Calculated properties

Crystal	Space group	Case	Method	Remark	Result	expt.
CsK$_2$Cu$_3$As$_2$	R$\bar{3}$m, rhombohedral	at p = 4 GPa	DFT-PBEsol	-	theoretical minimum direct energy gap 0.613 eV	-
SrAl2TiO6	R-3	-	vdW-DF-C09	-	theoretical minimum direct energy gap 3.417 eV	-
AlAsSiS	P3m1, trigonal	-	r2SCAN0	-	theoretical minimum direct energy gap 3.719 eV	-
YGaCO	R-3m	on the lattice of YAlCO	DFT-HSE06	-	theoretical minimum direct energy gap 2.604 eV	-
Sc2O2Se	P-3m1	-	DFT-PBEsol	-	theoretical minimum direct energy gap 1.985 eV	-
Cd4Zn3S5Te2	R3m	-	HISS	-	theoretical minimum direct energy gap 0.847 eV; harmonic mean of the directional hole effective masses 0.349 m_e	-
Cu3AsS4	I-42m	+1% uniaxial strain along [100]	HSE03	doubtful	theoretical minimum direct energy gap 1.004 eV	unstrained Cu3AsS4 (I-42m): band gap = 1.2 eV
GeTiO$_4$	P2/c, monoclinic	-	DFT-HSE06	-	theoretical minimum direct energy gap 4.224 eV	-
ZnCd$_3$Te$_3$S	Cm, monoclinic	-	B1WC	-	theoretical minimum direct energy gap 1.505 eV	-
Bi$_2$O$_2$Se	I4/mmm, tetragonal	+1.5% isotropic strain within the (110) plane	SCAN+rVV10	-	theoretical minimum direct energy gap 1.558 eV	-
Ga2Al2N3P	Cmm2	+1% biaxial strain in the (001) plane	SCAN	-	theoretical minimum direct energy gap 0.503 eV	-
ferroelectric LiNbO$_3$	R3c, rhombohedral	+1% isotropic strain within the (0001) plane	DFT-HSE06	-	theoretical minimum direct energy gap 5.068 eV	unstrained LiNbO3 (R3c): smallest direct gap = 4.0 eV (single crystal, 298 K, direct transition)
Zn2TiSe2S2	Fmm2	-	HISS	-	theoretical minimum direct energy gap 2.854 eV; harmonic mean of the directional hole effective masses 0.664 m_e	-
Sr2AsCl	R-3m	-	r2SCANh	-	theoretical minimum direct energy gap 2.210 eV	-
orthorhombic GeS	Pnma	+3% shear strain between [010] and [100]	LDA (VWN)	-	theoretical minimum direct energy gap 1.020 eV	unstrained GeS (Pnma): smallest direct gap = 1.6 eV (single crystal, room-temperature absorption)
CaAuF$_5$	P$\bar{1}$, triclinic	(001)-plane biaxial strain: +1%, cell clamped out of plane	DFT-r2SCAN	-	theoretical minimum direct energy gap 2.995 eV	-